ordered Cd0.5Hg0.5Te in P3m1 by LAK => volume 37.8 Å³ per atom
Heusler InCu2Sc by DFT-r2SCAN => volume 16.1 Å³ per atom [expt.: volume = 16.09 Å³/atom (diffraction)]